Simulation summary

| Compound | Space group | System | Method | Remark | Calculated VBM–CBM gap [eV] | measured |
|---|---|---|---|---|---|---|
| Ru2GeSi | P21, No. 4 | - | HSE | doubtful: the step to a band edge, which was taken from another method's bands, may not hold here | 0.55 | RuSi0.5Ge0.5 (alloy, P213): band gap 0.2 eV (electrical transport) |
| half-Heusler HfNiSi | - | -1.5% biaxial strain in the (001) plane | GW (G0W0 from PBE) | - | 1.28 | - |
| wurtzite ZnTe | - | - | GW (G0W0 from PBE) | - | 2.27 | ZnTe (P63mc): band gap 2.3 eV (nanostructure, micro-photoluminescence of single nanowires at room temperature) |
| YScGaN3 | P3m1, No. 156 | - | PW91 | - | 0.87 | - |
| TaAsCl | - | atomically thin sheet, +3.2% uniaxial strain along a shortest lattice vector | GGA-PBEsol | - | 0.00 | - |
| 2H-WSSe | - | +2% biaxial strain in the (0001) plane, other dimensions held | GFN1-xTB (tight binding) | doubtful: it relaxed to a cell whose proportions differ from the given one's by over 8% | 1.44 | WSSe (P3m1): optical gap 1.9 eV (film, 1 layer, 0 K, photoluminescence) |
| CrReO6 | P4/mbm, No. 127 | on the lattice of CrMoO6 | HSE | - | 0.00 | - |
| anatase-type SnO2 | - | - | HSE06@PBE | - | 3.25 | SnO2 (phase not stated): band gap 3.5 eV (before swift heavy ion irradiation) |
| Zr2S3Se | - | atomically thin sheet | HSE | - | 1.66 | - |
| MgZnTe2 | P3m1 | - | GGA-PBE | - | 1.22 | - |
| TaW3Si3Ge | Pmm2, No. 25 | -0.8% biaxial strain in the (100) plane | LDA | - | 0.00 | - |
| Al2SbAs | Pmn21 | - | HSE06@PBE | - | 1.38 | - |
| Li2ClBr | P3m1, No. 156 | -1% biaxial strain in the (0001) plane | GGA-PBEsol | - | 4.99 | - |
| SnZrS4 | P-3m1, No. 164 | - | HSE | - | 1.82 | - |
| Ga5AlP6 | Cm, No. 8 | - | GGA-PBE | - | 1.63 | - |
| NaCl-type AgCl | - | - | vdW-DF-C09 | - | 0.99 | band gap 3.2 eV (rock-salt, 300 K, indirect) |